Calculated properties

Crystal  Symmetry  Method  Average volume per atom [Å3/atom]  expt.
VWMn<sub>2</sub>  P4/mmm, tetragonal  r2SCAN  13.4  -
Ti6InGa  Pm-3  r2SCAN  17.2  -
CdH2S2  No. 2  r²SCAN+rVV10  18.3  -
ZrHSeI  R3m  r²SCAN+rVV10  20.8  -
CaAu<sub>2</sub>Si<sub>2</sub>  I4/mmm, tetragonal  r2SCAN  18.9  volume = 18.70 Å³/atom (diffraction)
BaPt<sub>5</sub>Ge<sub>2</sub>  Immm, orthorhombic  r2SCAN  18.4  -
ScCoSb  P-62m, hexagonal  r2SCAN  17.9  -
ZrFePt2  I4/mmm  r2SCAN  15.8  -
MgPd4Sb  C2/m  r2SCAN  16.1  -
CsAgHgS<sub>2</sub>  Cmme, orthorhombic  r²SCAN+rVV10  27.8  -
SnSe  Fmm2, orthorhombic  r²SCAN+rVV10  28.8  SnSe (Fm-3m): volume = 27.27 Å³/atom (diffraction)
La<sub>7</sub>Bi  Fm-3m, cubic  r2SCAN  34.1  -
C<sub>6</sub>H<sub>6</sub>CdINO<sub>3</sub>  P-1, triclinic  r²SCAN+rVV10  12.6  volume = 13.09 Å³/atom (296 K, diffraction)
MgVSi<sub>2</sub>O<sub>6</sub>  C2/c, monoclinic  r²SCAN+U  10.9  -
Hf<sub>5</sub>Zn<sub>4</sub>In  P4/mmm, tetragonal  r2SCAN  18.4  -
Sr<sub>3</sub>AgAl<sub>3</sub>Ge<sub>2</sub>  P-62m, hexagonal  r2SCAN  23.8  -
GdCu2Si2  I4/mmm  r2SCAN  15.8  volume = 15.37 Å³/atom (diffraction)
Ca<sub>3</sub>GaAl  Cmcm, orthorhombic  r2SCAN  28.4  -
(O<sub>2</sub>)Bi<sub>2</sub>F<sub>7</sub>  C2/m, monoclinic  r²SCAN+rVV10  21.3  -
Ca2Rh3Ga  R-3m  r2SCAN  17.7  -
Ac2O2Te  I4/mmm  r2SCAN  24.7  -
Ca<sub>2</sub>Ag<sub>2</sub>Al  C2/m, monoclinic  r2SCAN  24.6  -
RbNa<sub>2</sub>PmI<sub>6</sub>  R3, rhombohedral  r²SCAN+rVV10  42.1  -
NiPtTe<sub>2</sub>  P3m1, trigonal  r²SCAN+rVV10  22.4  -
RhPd<sub>8</sub>Au<sub>2</sub>  C2/m, monoclinic  r2SCAN  15.3  -
Y<sub>3</sub>Sc<sub>4</sub>Ir<sub>4</sub>  Immm, orthorhombic  r2SCAN  21.4  -
MnAsO<sub>2</sub>  P-1, triclinic  r²SCAN+U  12.5  -
Zr<sub>4</sub>Ru<sub>5</sub>Sn  P4/mmm, tetragonal  r2SCAN  17.1  -
Ca<sub>2</sub>Ag<sub>3</sub>Ga<sub>4</sub>Al  P-4m2, tetragonal  r2SCAN  20.2  -
K<sub>2</sub>Pu<sub>2</sub>TiS<sub>6</sub>  C2/m, monoclinic  r²SCAN+rVV10  26.4  -
Sc5FeZn4  P4/mmm  r2SCAN  18.1  -
La<sub>6</sub>GaAl<sub>2</sub>  Immm, orthorhombic  r2SCAN  32.1  -